Calculated properties

We ran GGA-PBEsol on the (11-20) surface plane of V$_2$NbC$_2$ in R-3m (9.0 Å thin film) and found that its calculated band gap E$_g$ is 0.0 eV.
We ran r²SCAN on the (110) surface plane of zinc peroxide in Pa-3 (6.9 Å thin film) and found that its calculated band gap E$_g$ is 1.9 eV. As measured, ZnO2 (Pa-3) has a band gap of 4.5 eV (nanostructure, optical measurement).
When zirconium germanate in I4$_1$/amd is calculated with GGA-PBEsol (remark: doubtful: two programs disagree under PBEsol), the calculated band gap E$_g$ is 4.1 eV.
When Ti$_3$Nb$_3$Ge$_2$Si in P-62m is calculated with r²SCAN, the calculated band gap E$_g$ is 0.0 eV.
When the (0001) surface plane of iron in R-3m (19.3 Å thin film) is calculated with r²SCAN, the calculated band gap E$_g$ is 0.0 eV. When bulk Fe (Im-3m) is measured, the band gap is 0 eV (a metal, no gap).
When BiPt$_4$Sb$_3$Se$_4$ in Cm is calculated with DFT-LDA, the calculated band gap E$_g$ is 0.0 eV.
When the (110) surface of NbWMo2 in F-43m (9.0 Å film) is calculated with HSE, the calculated band gap E$_g$ is 0.0 eV.
We ran HSE on the (100) surface of Cs2VF4 in I4/mmm (8.5 Å film) (remark: not the ground state) and found that its calculated band gap E$_g$ is 1.9 eV.
When GaMn$_2$W in Fm-3m is calculated with mBEEF, the calculated band gap E$_g$ is 0.0 eV.
We ran HSE on the (100) surface of LaGa3Al in I4mm (4.5 Å film) and found that its calculated band gap E$_g$ is 0.0 eV.
When NiYF$_5$ in C2/c is calculated with r²SCAN (remark: not the ground state), the calculated band gap E$_g$ is 3.0 eV.
When Rb3KZn2Pb2 in Pm is calculated with HSE, the calculated band gap E$_g$ is 0.4 eV.
We ran evGW0@r²SCAN on Al$_2$AgCuS$_3$Te in P1 and found that its calculated band gap E$_g$ is 2.3 eV.
When AgPtRu$_2$ in R3m is calculated with HSE, the calculated band gap E$_g$ is 0.0 eV.
We ran GW (G0W0 from HSE06) on InAlSc$_4$N$_6$ in Cmmm and found that its calculated band gap E$_g$ is 1.5 eV.
We ran HSE06+D3 on Ga$_2$In$_2$Bi$_2$Se$_9$ in C2/m (remark: doubtful: the cell's symmetry or starting geometry may have kept it from a lower structure) and found that its calculated band gap E$_g$ is 0.6 eV.
When the (110) surface plane of α-PbO2-type tin dioxide in Pbcn (3.7 Å thin film) is calculated with GGA-PBEsol, the calculated band gap E$_g$ is 1.7 eV. Measurements on SnO2 (Pbcn) find a band gap of 3.74 eV (film, optical transmission).
We ran r²SCAN on the (010) surface plane of BiCu$_2$Ba$_2$S$_5$ in C2/m (8.1 Å thin film) and found that its calculated band gap E$_g$ is 0.0 eV.
We ran HSE on the (110) surface plane of Ag$_5$La$_4$Sr in P4/mmm (5.3 Å thin film) and found that its calculated band gap E$_g$ is 0.0 eV.
We ran GGA-PBEsol on the (110) surface plane of ZnCo$_2$Ge in P4/mmm (4.0 Å thin film) and found that its calculated band gap E$_g$ is 0.0 eV.
We ran HSE on Ag2Cr2SiS6 in C2/m (remark: not the ground state) and found that its calculated band gap E$_g$ is 1.8 eV.
We ran HSE12s on ZnPd$_2$Fe in P4/mmm and found that its calculated band gap E$_g$ is 0.0 eV.
We ran SCAN+rVV10 on the (11-20) surface plane of Zn$_2$Rh$_3$Sb in P-3m1 (8.7 Å thin film) and found that its calculated band gap E$_g$ is 0.0 eV.
We ran r²SCAN on In$_3$MgCa$_3$Sr in R3m and found that its calculated band gap E$_g$ is 0.0 eV.
When the (110) surface plane of Ni$_4$Si in I4/m (15.3 Å thin film) is calculated with DFT-LDA, the calculated band gap E$_g$ is 0.0 eV.
When ScInGaAlAs4 in Pm is calculated with HSE, the calculated band gap E$_g$ is 1.4 eV.
When the (11-20) surface plane of ZrBaP$_2$ in R-3m (5.9 Å thin film) is calculated with TM, the calculated band gap E$_g$ is 0.0 eV.
When NbTaK$_2$O$_6$ in I4mm is calculated with r²SCAN, the calculated band gap E$_g$ is 2.2 eV. Experiment gives KTa0.5Nb0.5O3 (alloy) a band gap of 3.6 eV.
We ran r²SCAN on Co$_2$CdMgLi$_4$N$_4$ in Pm (remark: not the ground state) and found that its calculated band gap E$_g$ is 0.4 eV.
We ran DFT-LDA on IrAsTe in Pca2$_1$ and found that its calculated band gap E$_g$ is 0.7 eV.
When Ir$_4$FeRu in Pmmm is calculated with HSE, the calculated band gap E$_g$ is 0.0 eV.
We ran r²SCAN on the (100) surface plane of Sn$_3$Mg$_4$ in Immm (8.1 Å thin film) and found that its calculated band gap E$_g$ is 0.0 eV.